compound; symmetry; system; theory; remark; mean atomic volume [Å³ per atom]; expt.
Ir4Ni2Pd3; Immm, #71; -; DFT (PBEsol); -; 13.5; -
ramsdellite TiO2; Pnma, #62; +1.2% uniaxial strain along [001]; GFN1-xTB (tight binding); -; 9.9; unstrained TiO2 (Pnma): volume = 11.43 Å³/atom (diffraction)
HMnOCl; Cmc21, #36; -; DFT (PBEsol); -; 12.9; -
ordered MoAs0.5P0.5; Pmm2, #25; -; DFT (PBEsol); -; 15.0; -
Zr2SnP; P63/mmc, #194; -; N12; -; 20.2; -
Si9C7; P3m1, #156; at 2 GPa; r²SCAN+rVV10; -; 11.0; -
Sn4C2AsSe; P-6m2, #187; -; DFT (PBEsol); -; 18.5; -
Ru7In3; C2/m; -; r2SCAN meta-GGA; -; 15.4; -
Cd2Zn4S5Te; P3, #143; -3% biaxial strain in the (0001) plane; r2SCAN meta-GGA; -; 21.9; -
Li4NI; P4/nmm; -; DFT-LDA; -; 19.3; -
P; Pm-3m; -; DFT-LDA; -; 14.0; P (Cmce): volume = 19.03 Å³/atom (293 K, diffraction)
TiRu4Al3; Fmmm, #69; -; DFT (PBEsol); doubtful: it relaxed to a cell whose proportions differ from the given one's by over 8%; 13.5; -
AgCo; P4/mmm; -; DFT (PBEsol); -; 13.7; -
GaVO4; Cmcm, #63; -; HSE06 hybrid DFT; -; 11.6; -
Nb3Ru; Cmcm, #63; +2% biaxial strain in the (001) plane; DFT (PBEsol); -; 16.6; -
Nb4W5; I4/mmm, #139; +2.4% uniaxial strain along [110]; r2SCAN meta-GGA; -; 16.8; -
ordered SnSe0.75Te0.25; Cmmm, #65; +2.4% biaxial strain in the (010) plane; mBEEF; -; 29.7; -
CoRhPt4; Cmmm, #65; -; TM; -; 14.3; -
CH3N3O2S; P-1, #2; at 1 GPa; HSE06+D3(BJ); -; 10.6; CH3N3O2S (P-1) at ambient pressure: volume = 11.45 Å³/atom (120 K, diffraction)
RbMg3CdP3; Pmm2, #25; -; r2SCAN meta-GGA; -; 24.5; -
Pb2Al2O5; Immm, #71; -; DFT (PBEsol); -; 20.4; -
Sr2NiAg; P63/mmc; -; r2SCAN meta-GGA; -; 32.9; -
CsZnAs3O6; R3, #146; -; r2SCAN meta-GGA; -; 18.5; -
Ta6W5Mo; Immm, #71; -; r2SCAN meta-GGA; -; 16.8; -